Task: estimate the r2SCAN+rVV10 result for Fe$_{5}$Hf [F-43m, no. 216] (at a pressure of 2.5 GPa).
Answer: net magnetization 1.9 μB/atom

Task: estimate the HSE06+BSE result for Al$_{4}$CaSrO$_{8}$ [F-43m, no. 216].
Answer: n$_{BSE}$(589 nm) 1.825

Q: What does HSE06 hybrid DFT give for GaLaOS$_{2}$ [Pca2$_{1}$, no. 29]?
A: The calculated minimum direct band gap is 3.587 eV.
When GaLaOS2 (Pbcm) is measured, the band gap is 3.0 eV (diffuse reflectance).

Q: What does r2SCAN meta-GGA give for SnSiC [P-3m1] (-3% uniaxial strain along [1-100])?
A: The mean transverse normal strain is 0.542 %.

Task: estimate the r2SCAN meta-GGA result for BeHgS2 [P-4m2].
Answer: volume 20 Å^3/atom

Task: estimate the BLYP result for Al$_{2}$InNAs$_{2}$ [Imm2, no. 44] (under biaxial strain of -1.5% in the (100) plane) (remark: doubtful: the gap is so narrow that the bands may be crossed or inverted).
Answer: calculated minimum direct band gap 0.137 eV

Q: What does PET-OMAD-S (machine-learned potential) give for MoV$_{2}$Nb [F-43m, no. 216] (remark: without LO-TO splitting)?
A: The maximum zone-center phonon frequency (no LO-TO splitting) is 279 cm^-1.

Q: What does MS1 give for MnGa [P213]?
A: The density of electronic states g(E) within roughly 0.2 eV on either side of the Fermi level is 0.584 states/eV per atom, the spin polarization ratio near the Fermi energy is -71.18 % and the highest spin magnetic moment among all atomic sites is 3.250 Bohr magnetons.